Calculated properties

Ta2TiSi3C6 (space group P3m1), N substituting for C (site 5 of 6), 1 in 18
functional: AM05
density of states within about 0.4 eV of the Fermi level: 0.317 states/eV per atom

Al₆CoRh₂Ru₃ (space group No. 12), silver at the ruthenium position (site 1 of 2), substituted fraction x = 1/6
functional: DFT (LDA)
density of states within about 0.4 eV of the Fermi level: 0.281 states/eV per atom

Pt10GeSi4 (space group C2/m)
functional: DFT-HSE06
density of states within about 0.4 eV of the Fermi level: 0.205 states/eV per atom

L12 FePd3 (space group Pm-3m)
functional: optPBE-vdW
density of states within about 0.4 eV of the Fermi level: 1.063 states/eV per atom
spin polarisation near the Fermi level: -54.72 %
largest spin moment on one atom: 3.173 μB
lab value: ordered moment 3 μB (for Fe, neutron diffraction)

Ga₆RhSr (space group No. 123), neutral rhodium vacancy, periodic cell with 32 atoms
functional: OFR2
density of states within about 0.4 eV of the Fermi level: 0.337 states/eV per atom

Ti6VCrMn8 (space group I4/mmm)
functional: vdW-DF3-opt2
remark: doubtful: the average over energy may be far from the value at the Fermi level itself, and can even change the other way
density of states within about 0.4 eV of the Fermi level: 0.924 states/eV per atom

Zn₃Au₄Sc (space group No. 123), neutral scandium vacancy, periodic cell with 32 atoms
functional: DFT-PBEsol
density of states within about 0.4 eV of the Fermi level: 0.360 states/eV per atom

Ga₃NiLa₄ (space group No. 25)
functional: r²SCAN+SOC
density of states within about 0.4 eV of the Fermi level: 0.912 states/eV per atom